Calculations on chalcopyrite ZnSiAs2 with WC yield a compression modulus of 83 GPa.
With rigid-ion Morse (force field), we obtain for alpha-quartz SiO2 in P3221, #154 (remark: doubtful: the cell is unstable against strain in DFT) a compression modulus of 38 GPa. Experimentally, it has a bulk modulus of 38 GPa (α-quartz).
With PET-OMAD-S (machine-learned potential), we obtain for AlPtTa6 in Pm-3, #200 a compression modulus of 195 GPa.
Calculations on fcc Mg with PBEsol yield a compression modulus of 37 GPa. As measured, Mg (P63/mmc) has a bulk modulus of 35.6 GPa (isothermal).
With PBEsol, we obtain for B2 CsI a compression modulus of 13 GPa. Measurements on it find a bulk modulus of 11.9 GPa (CsCl structure, from equation-of-state fit, high-pressure X-ray diffraction).
Calculations on AgKTe in P4/nmm, #129 with PBE yield a compression modulus of 22 GPa.
With PET-MAD-S 1.6+D3(BJ) (machine-learned potential), we obtain for wurtzite AlN (on the lattice of GaN) a compression modulus of 143 GPa. In the lab, unstrained AlN (wurtzite, P63mc) shows a bulk modulus of 210 GPa (300 K, adiabatic, derived from single-crystal stiffnesses).
Calculations on B2NP in R3m, #160 with PBE yield a compression modulus of 213 GPa.
With PET-OMat-S (machine-learned potential), we obtain for PtVSi in F-43m, #216 (on the lattice of VCoSi) a compression modulus of 413 GPa.
Calculations on In2Ga3Sb5 in R3m with SevenNet-l3i5 (machine-learned potential) yield a compression modulus of 29 GPa.
Calculations on NbZr4HfN6 in Cm, #8 with PET-MAD-S 1.6 (machine-learned potential) yield a compression modulus of 216 GPa.
Calculations on Pb2CuH6 in I4/mmm with PBEsol yield a compression modulus of 59 GPa.
Calculations on LiAgS in F-43m with PBE+D3(BJ) yield a compression modulus of 61 GPa.
Calculations on Al3As2Sb in I-4m2 with PBEsol yield a compression modulus of 65 GPa.
With MACE-MPA-0 (machine-learned potential), we obtain for Sc2CuInO4 in P-6m2, #187 (on the lattice of InCuGa2O4) a compression modulus of 206 GPa.
Calculations on zinc-blende AlAs in F-43m with optB88-vdW yield a compression modulus of 67 GPa. Measurements on it find a bulk modulus of 74 GPa (zincblende).
With MACE-MPA-0 (machine-learned potential), we obtain for Cr4CN3 in Pm-3m, #221 (remark: not the ground state) a compression modulus of 215 GPa.
Calculations on ZrSi5Ge6 in Cm, #8 with SevenNet-l3i5 (machine-learned potential) yield a compression modulus of 66 GPa.
Calculations on TiLi5NAs2 in P4/mmm, #123 with r²SCAN yield a compression modulus of 66 GPa.
Calculations on cotunnite-type SrH2 with r²SCAN yield a compression modulus of 40 GPa. Experimentally, SrH2 (P63/mmc) has a bulk modulus of 42.4 GPa (extrapolated to zero pressure from above about 7 GPa, at room temperature, by x-ray diffraction under compression, on a powder).
Calculations on PbLiH3 in Pm-3m, #221 with LAK yield a compression modulus of 46 GPa.
Calculations on NiAs-type NbS with PBE yield a compression modulus of 163 GPa.
With GFN1-xTB (tight binding), we obtain for GaB3N2P2 in P3m1, #156 a compression modulus of 169 GPa.
With EAM (force field), we obtain for Mo3Ag in R-3m, #166 a compression modulus of 210 GPa.
Calculations on ordered ZnSe0.5Te0.5 in Pmmm, #47 with PBE yield a compression modulus of 70 GPa.
Calculations on PtTiSi in F-43m, #216 with PBEsol yield a compression modulus of 178 GPa.
With PBE, we obtain for TiN in Fm-3m, #225 (on the lattice of HfN) a compression modulus of 106 GPa. Measurements on unstrained TiN (cubic, Fm-3m) find a bulk modulus of 325 GPa.
Calculations on Ga4ZnCdO8 in F-43m, #216 with PBEsol yield a compression modulus of 178 GPa.
Calculations on ordered Si0.625Ge0.375 in P-43m, #215 with SevenNet-0 (machine-learned potential) yield a compression modulus of 78 GPa.
Calculations on GaAlSb2 in R3m with PET-OMAD-S+D3(BJ) (machine-learned potential) yield a compression modulus of 55 GPa.
With LDA, we obtain for body-centered cubic Mo a compression modulus of 293 GPa. In the lab, it shows a bulk modulus of 273 GPa (bcc).
With PBE, we obtain for zinc blende Sn0.5Ge0.5 a compression modulus of 44 GPa.